How well do first-principles methods describe K3Cr(O2)4 (I-42m)?

Density: calculated: r²SCAN+U 2.91 g/cm³; PBE 2.73 g/cm³; HSE06 2.83 g/cm³; PBEsol 2.925 g/cm³; r2SCAN 2.92 g/cm³ | measured: 2.89 g/cm³ (tetragonal)
Volume: calculated: LDA+U 13.05 Å³/atom; SevenNet-0+D3(BJ) (machine-learned potential) 14.44 Å³/atom; PBEsol 14.06 Å³/atom; AM05 14.54 Å³/atom; HSE06 14.56 Å³/atom; vdW-DF2 14.98 Å³/atom; PBE 15.06 Å³/atom; r2SCAN 14.11 Å³/atom; r²SCAN+U 14.12 Å³/atom | measured: 14.14 Å³/atom (173 K, diffraction)
Lattice constant a: calculated: r2SCAN 6.695 Å; PBEsol 6.681 Å | measured: 6.71 Å (tetragonal); 6.703 Å (X-ray diffraction)
Lattice constant c: calculated: r2SCAN 7.545 Å; PBEsol 7.562 Å | measured: 7.574 Å (173 K, diffraction)